Computed values

## LaYSn6 in Fm-3m, no. 225
DFT-LDA results
density of states within about 0.4 eV of the Fermi level: 0.547 states/eV per atom
highest zone-centre vibration of the computed cell: 163.6 cm⁻¹

## cubic LiI
DFT (PBEsol) results
birefringence (extraordinary less ordinary index): 0.000

## NiAs-type ScTe in P63/mmc, no. 194, -2.4% uniaxial strain along [0001]
DFT (PBEsol) results
lattice constant a: 4.090 Å
lattice constant c: 6.773 Å
density: 5.841 g/cm³
mean distance to the nearest neighbour: 2.906 Å
shortest distance from Te to its first shell of neighbours: 2.906 Å
longest distance from Te to its first shell of neighbours: 2.906 Å
experiment: unstrained ScTe (NiAs type, P63/mmc): a = 4.12, c = 6.748 Å (298 K); unstrained ScTe (hexagonal, P63/mmc): density 5.65 g/cm³ (298 K)

## CuAu-ordered Ga2PAs in P-4m2, +2.25% biaxial strain in the (001) plane
DFT (PBEsol) results
transverse speed of sound in a polycrystal: 3.154 km/s
elastic Debye temperature: 371.9 K

## TiNi2B in Fm-3m
DFT (PBEsol) results
density: 7.123 g/cm³
mean distance to the nearest neighbour: 2.371 Å
lattice constant a: 5.476 Å
mean distance from the B site to its 8 nearest neighbours: 2.371 Å

## NaCl-type NaBr, +2% biaxial strain in the (111) plane
DFT (PBEsol) results
lowest optical phonon at the zone centre (negative if imaginary): 129.5 cm⁻¹

## MoNiAl2 in Fm-3m, no. 225
DFT (PBEsol) results
density: 6.483 g/cm³
mean distance to the nearest neighbour: 2.589 Å
lattice constant a: 5.979 Å
mean distance from the Mo site to its 8 nearest neighbours: 2.589 Å

## B2 MgAg in Pm-3m, no. 221
DFT (PBEsol) results
volume: 18 Å³ per atom
experiment: volume 18.16 Å³/atom (diffraction)

## AlB2-type TaB2, at 6 GPa
DFT (PBE) results
lowest optical phonon at the zone centre (negative if imaginary): 410.3 cm⁻¹

## LiBC in P63/mmc, no. 194, +1% uniaxial strain along [1-100]
PBEsol on HSE06 bands+SOC results
electron mobility at 300 K (mean over directions): 436.2 cm²/(V s)
electron mobility at 300 K (along the stress): 369.2 cm²/(V s)
electron mobility at 300 K (across the stress, on average): 469.7 cm²/(V s)
hole mobility at 300 K (mean over directions): 114.8 cm²/(V s)
hole mobility at 300 K (along the stress): 92.73 cm²/(V s)
hole mobility at 300 K (across the stress, on average): 125.8 cm²/(V s)

## NaInO2 in R-3m, no. 166, +0.5% uniaxial strain along [0001]
DFT-LDA results
energy relative to the unstrained cell: 0.132 meV/atom
uniaxial stress, positive in tension: 0.708 GPa

## AlWCAs in P3m1
LAK results
formation energy: 0.3 eV per atom

## LiCdP in F-43m, no. 216, on the lattice of LiZnP
B3LYP results
calculated smallest direct gap: 2.567 eV
experiment: unstrained LiCdP (half-Heusler, F-43m): band gap 1.3 eV

## TiNbMoAl in F-43m
revPBE results
calculated band gap: 0.0 eV

## GaBAs2 in R3m, no. 160, +1.6% biaxial strain in the (0001) plane
PET-OMat-S (machine-learned potential) results
energy relative to the unstrained cell: 4.873 meV/atom
mean in-plane stress, positive in tension: 2.520 GPa

## Sc6InSnC2 in Fm-3m
DFT (PBEsol) results
volume: 18 Å³ per atom

## ZrSiC2 in R3m, no. 160, at 10 GPa
r2SCAN meta-GGA results
volume: 13 Å³ per atom

## NiAg3 in P-6m2
DFT (PBE) results
remark: doubtful
largest spin moment on one atom: 0.029 μB

## antifluorite Na2Se, +3% uniaxial strain along [001], other dimensions held
HSE06+D3(BJ) results
calculated smallest direct gap: 2.916 eV

## ilmenite-type MgGeO3, at 12 GPa
PET-OMAD-S (machine-learned potential) results
elastic constant C44: 107.1 GPa
Poisson's ratio (Hill average): 0.288
longitudinal speed of sound in a polycrystal: 8.501 km/s
transverse speed of sound in a polycrystal: 4.638 km/s
elastic Debye temperature: 734.7 K
experiment: MgGeO3 (ilmenite structure, R-3) at ambient pressure: longitudinal speed of sound 7.97 km/s (polycrystal), transverse speed of sound 4.21 km/s (polycrystal)

## ZrTe in P-6m2, no. 187, +2.4% uniaxial strain along [0001]
r2SCAN+SOC results
remark: doubtful
density of states within about 0.2 eV of the Fermi level: 0.128 states/eV per atom

## zinc-blende AlP in F-43m, +2.4% biaxial strain in the (001) plane
r2SCAN meta-GGA results
volume: 21 Å³ per atom

## Cu, +2.25% biaxial strain in the (001) plane, other dimensions held
DFT (PBEsol) results
resistivity at 300 K: 2 μΩ cm
experiment: unstrained Cu (Fm-3m): resistivity 1.72 μΩ cm (OFHC copper)

## B1 HfN
DFT (PBEsol) results
volume: 11 Å³ per atom
experiment: volume 11.53 Å³/atom (diffraction)

## BaS3 in P-421m, no. 113
DFT-LDA results
mean electron effective mass: 0.52 electron masses

## TiSiC2 in P-4m2
DFT (PBE) results
volume: 12 Å³ per atom

## LaI3 in P63/m
DFT (PBEsol) results
bulk modulus: 25 GPa

## Ti2VC2N in I4mm
PET-OMat-S (machine-learned potential) results
elastic constant C44: 159.8 GPa
Poisson's ratio (Hill average): 0.227
longitudinal speed of sound in a polycrystal: 9.714 km/s
transverse speed of sound in a polycrystal: 5.775 km/s
elastic Debye temperature: 895.1 K

## delta-Al3Ni2, +2% uniaxial strain along [0001]
PW91 results
volume: 14 Å³ per atom

## α-Ti in P63/mmc, at 12 GPa
GFN1-xTB (tight binding) results
volume: 17 Å³ per atom
experiment: Ti (P63/mmc) at ambient pressure: volume 17.66 Å³/atom (diffraction)

## SrGe2 in P6/mmm, no. 191
DFT (PBEsol) results
formation energy: -0.5 eV per atom

## rutile GeO2 in P42/mnm, no. 136
SCAN results
calculated smallest direct gap: 2.179 eV
experiment: band gap 4.68 eV (rutile, 10 K, optical absorption)